[r2SCAN] AuCu3-type Sn₃Y: density of states within about 0.2 eV of the Fermi energy = 0.521 states/eV per atom, avg. Fermi velocity vF = 7.778 10⁵ m/s, VRH shear modulus G = 17.79 GPa, VRH Young's modulus = 48.78 GPa, elastic constant C11 = 74.43 GPa, elastic constant C12 = 57.11 GPa
[PET-MAD-S 1.6 (machine-learned potential)] orthorhombic CuAl (space group Pmmn), +3.6% biaxial strain in the (010) plane: V/N = 13.5 A^3/atom; vs measured: unstrained CuAl (C2/m): volume = 14.03 Å³/atom (diffraction)
[MACE-MPA-0 (machine-learned potential)] rhombohedral VNb₂Ti₂N₅ (space group R3m), +0.5% biaxial strain in the (0001) plane: E(ε) − E(0) = 0.496 meV atom⁻¹, mean biaxial stress (tension positive) = 1.556 GPa
[PBE+D3(BJ)] AlGa5N6 (space group P-6m2) (remark: doubtful): c-axis lattice parameter = 17.62 Å
[MACE-MPA-0 (machine-learned potential)] trigonal V₃Hf₃C₄ (space group P3m1): V/N = 13.2 A^3/atom
[PBEsol] TaNbN (space group Cm), -1.6% biaxial strain in the (001) plane: longest center-to-vertex distance in the Ta coordination polyhedron = 2.136 Å, perpendicular strain ε⊥ along the (001) normal = 1.409 %
[PBE+D3(BJ)] tetragonal Sn₅MgO₆ (space group P4mm), +1.2% biaxial strain in the (001) plane: perpendicular strain ε⊥ along the (001) normal = -1.272 %
[PBEsol] rhombohedral AlGa₂InSb₄ (space group R3m), -3% uniaxial strain along [11-20]: V/N = 29.8 A^3/atom